Calculated properties

PET-MAD-S 1.6 (machine-learned potential) run on Al₄CdMgO₈ in F4̄3m, no. 216 finished: aggregate compressional wave velocity V_P = 8.219 km s⁻¹, polycrystalline transverse sound velocity = 4.341 km s⁻¹, Debye temperature from elastic constants = 670.8 K
SevenNet-l3i5 (machine-learned potential) run on Lu₂S₇Zr₂ in Fd3̄m, no. 227 finished: aggregate compressional wave velocity V_P = 4.867 km s⁻¹, polycrystalline transverse sound velocity = 2.332 km s⁻¹, Debye temperature from elastic constants = 273.7 K
DFT (PBEsol) run on Ba₅SSe₃SrTe₂ in Cm, no. 8 finished: aggregate compressional wave velocity V_P = 3.665 km s⁻¹, polycrystalline transverse sound velocity = 2.087 km s⁻¹, Debye temperature from elastic constants = 209.6 K
DFT (PBEsol) run on Nb2CoSi2 in Immm finished: aggregate compressional wave velocity V_P = 7.493 km s⁻¹, polycrystalline transverse sound velocity = 4.361 km s⁻¹, Debye temperature from elastic constants = 599.6 K
DFT (PBEsol) run on Al₆MoTi₄W in C2/m, no. 12 finished: aggregate compressional wave velocity V_P = 6.338 km s⁻¹, polycrystalline transverse sound velocity = 3.398 km s⁻¹, Debye temperature from elastic constants = 454.3 K
PET-OMat-S (machine-learned potential) run on Mo6CuAg in Pm-3 finished: aggregate compressional wave velocity V_P = 4.976 km s⁻¹, polycrystalline transverse sound velocity = 1.945 km s⁻¹, Debye temperature from elastic constants = 263.4 K
DFT (PBEsol) run on KLi2SbSe3S in Cm finished: aggregate compressional wave velocity V_P = 3.331 km s⁻¹, polycrystalline transverse sound velocity = 1.828 km s⁻¹, Debye temperature from elastic constants = 205.4 K
PET-OMat-S (machine-learned potential) run on GeNiSi in F4̄3m, no. 216 finished: aggregate compressional wave velocity V_P = 5.305 km s⁻¹, polycrystalline transverse sound velocity = 2.220 km s⁻¹, Debye temperature from elastic constants = 306.5 K
PET-OMat-S+D3(BJ) (machine-learned potential) run on Al₆As₅N in P31m, no. 157 finished: aggregate compressional wave velocity V_P = 6.129 km s⁻¹, polycrystalline transverse sound velocity = 3.376 km s⁻¹, Debye temperature from elastic constants = 412.7 K
SOGGA11 run on Mg₄O₈SiSn in F4̄3m, no. 216 finished: aggregate compressional wave velocity V_P = 7.389 km s⁻¹, polycrystalline transverse sound velocity = 4.036 km s⁻¹, Debye temperature from elastic constants = 608.5 K
DFT (PBEsol) run on BaSrAgBi in F-43m finished: aggregate compressional wave velocity V_P = 2.936 km s⁻¹, polycrystalline transverse sound velocity = 1.665 km s⁻¹, Debye temperature from elastic constants = 171.5 K
DFT (PBEsol) run on beta-tungsten finished: aggregate compressional wave velocity V_P = 5.188 km s⁻¹, polycrystalline transverse sound velocity = 2.756 km s⁻¹, Debye temperature from elastic constants = 364.1 K [experiment: W (Im-3m): transverse speed of sound = 2.86 km/s (298 K), Debye temperature = 400 K (calorimetric, low-temperature limit); W (Pm-3n): longitudinal speed of sound = 4.907 km/s (film, picosecond ultrasonics)]
DFT (r2SCAN) run on Mn₄TaZr in F4̄3m, no. 216 (remark: doubtful) finished: aggregate compressional wave velocity V_P = 5.598 km s⁻¹, polycrystalline transverse sound velocity = 3.077 km s⁻¹, Debye temperature from elastic constants = 422.0 K
DFT (PBEsol) run on NiPt2Zn in P4/mmm finished: aggregate compressional wave velocity V_P = 4.527 km s⁻¹, polycrystalline transverse sound velocity = 2.213 km s⁻¹, Debye temperature from elastic constants = 311.9 K
DFT (PBEsol) run on CsAuTe2Se in C2/c finished: aggregate compressional wave velocity V_P = 1.961 km s⁻¹, polycrystalline transverse sound velocity = 0.998 km s⁻¹, Debye temperature from elastic constants = 102.3 K
DFT (PBEsol) run on Mg3Hf2ZrNi6 in Immm finished: aggregate compressional wave velocity V_P = 5.064 km s⁻¹, polycrystalline transverse sound velocity = 2.639 km s⁻¹, Debye temperature from elastic constants = 360.1 K
MACE-MPA-0+D3(BJ) (machine-learned potential) run on In2Ga2AlAs3P2 in Cm finished: aggregate compressional wave velocity V_P = 4.991 km s⁻¹, polycrystalline transverse sound velocity = 2.617 km s⁻¹, Debye temperature from elastic constants = 302.7 K
MACE-MPA-0 (machine-learned potential) run on V3In in Pm-3n (remark: doubtful: the cell is unstable against strain in DFT) finished: aggregate compressional wave velocity V_P = 5.143 km s⁻¹, polycrystalline transverse sound velocity = 2.089 km s⁻¹, Debye temperature from elastic constants = 283.8 K
DFT (PBEsol) run on Ca2Ga3Ge in Cm finished: aggregate compressional wave velocity V_P = 4.459 km s⁻¹, polycrystalline transverse sound velocity = 2.535 km s⁻¹, Debye temperature from elastic constants = 305.7 K
MACE-MPA-0 (machine-learned potential) run on Ba₂MgSr in F4̄3m, no. 216 finished: aggregate compressional wave velocity V_P = 2.090 km s⁻¹, polycrystalline transverse sound velocity = 0.972 km s⁻¹, Debye temperature from elastic constants = 90.03 K
DFT (PBEsol) run on AlMo₆Sn in Pm3̄, no. 200 finished: aggregate compressional wave velocity V_P = 6.457 km s⁻¹, polycrystalline transverse sound velocity = 3.563 km s⁻¹, Debye temperature from elastic constants = 472.9 K
DFT (PBEsol) run on AlIn₃S₂Se₄ in P1, no. 1 finished: aggregate compressional wave velocity V_P = 3.078 km s⁻¹, polycrystalline transverse sound velocity = 1.780 km s⁻¹, Debye temperature from elastic constants = 196.2 K
DFT (r2SCAN) run on Al₆AsSbTe₄ in C2/m, no. 12 finished: aggregate compressional wave velocity V_P = 4.559 km s⁻¹, polycrystalline transverse sound velocity = 2.549 km s⁻¹, Debye temperature from elastic constants = 295.1 K
DFT (PBEsol) run on AlGaInP₃ in Cm, no. 8 finished: aggregate compressional wave velocity V_P = 5.929 km s⁻¹, polycrystalline transverse sound velocity = 3.318 km s⁻¹, Debye temperature from elastic constants = 393.4 K